Calculated properties

Crystal  Symmetry  System  Theory  Remark  Result  measured
zircon-type LuVO4  I41/amd  +4.5% uniaxial strain along [001], other dimensions held  HSEsol  -  theoretical band gap 4.2 eV  unstrained LuVO4 (I41/amd): band gap = 3.79 eV (normal-incidence reflectance maximum)
LiCrSSe  No. 160  -  PET-OMat-S (machine-learned potential)  -  volume 17 Å³/atom  -
ordered Mg0.5Zn0.5S  No. 156  -  revPBE  -  volume 23 Å³/atom  -
MoTaS4  P-6m2  -  DFT (LDA)  -  density of states within about 0.2 eV of the Fermi level 0.396 states/eV per atom  -
TiFe5Co6  No. 10  -  DFT (LDA)  -  shortest distance from Fe to its first shell of neighbours 2.380 Å; longest distance from Fe to its first shell of neighbours 2.848 Å  -
YCoGe  Pnma  -  DFT-PBE  -  volume 18 Å³/atom  -
tin(II) sulfide  -  sheet  TPSS  -  ionization energy 4.5 eV  -
MnCo  No. 221  -  DFT (r2SCAN)  -  volume 11 Å³/atom  -
In2Ga2AsSb3  No. 8  biaxial ε∥ = +1.5%, (001) plane  DFT-PBEsol  -  longest distance from Ga to its first shell of neighbours 2.690 Å; strain normal to the (001) plane -1.317 %  -
HfPtSi  No. 62  -  PET-OMat-S (machine-learned potential)  -  formation energy -1.1 eV/atom  -
LiGaS2  Pmmm  on the lattice of LiAlS2  PET-OMAD-S (machine-learned potential)  without LO-TO splitting  highest zone-center phonon frequency 352 cm-1  -
magnesium orthosilicate  No. 55  external pressure of 7.5 GPa  DFT (r2SCAN)  -  density 3.948 g/cm³; mean distance to the nearest neighbour 1.847 Å; shortest distance from Mg to another atom 2.022 Å  Mg2SiO4 (olivine, Pnma) at ambient pressure: density = 3.22 g/cm³
MoSSe  P-3m1  -3% biaxial strain in the (0001) plane  PBE+D3(BJ)  -  energy relative to the unstrained cell 28.20 meV/atom; mean in-plane stress, positive in tension -8.386 GPa  -
ordered Ge0.75Si0.25O2  No. 3  +1.5% [100] uniaxial strain  DFT-PBE  -  lowest optical phonon at the zone centre (negative if imaginary) 183.3 cm⁻¹; mean electronic relative permittivity 4.380; long-wavelength refractive index (mean over directions) 2.093  -
Mn3AlC  No. 221  -  DFT (LDA)  -  net magnetic moment 1.3 μB/atom  saturation moment per atom = 0.726 μB (powder, 77 K, Faraday balance)
tungsten diselenide  -  sheet, with the lattice vectors of WS2  DFT (r2SCAN)  -  electron affinity 3.5 eV  -